Calculated properties

- TlF (thallium fluoride) in Cmcm, orthorhombic: rev-vdW-DF2 volume 22.8 Å³ per atom; vs lab value: TlF (Pma2): volume 20.52 Å³/atom (diffraction)
- RuN2 (ruthenium dinitride) in Pnnm, orthorhombic: HSEsol volume 8.6 Å³ per atom